beta-Li3PO4 (Pmn21)
functional: DFT (PBEsol)
average volume per atom: 10 Å³/atom
experiment: volume 9.72 Å³/atom (diffraction)

Cu3Tl2SeS (R3m)
functional: r2SCAN meta-GGA
average volume per atom: 21 Å³/atom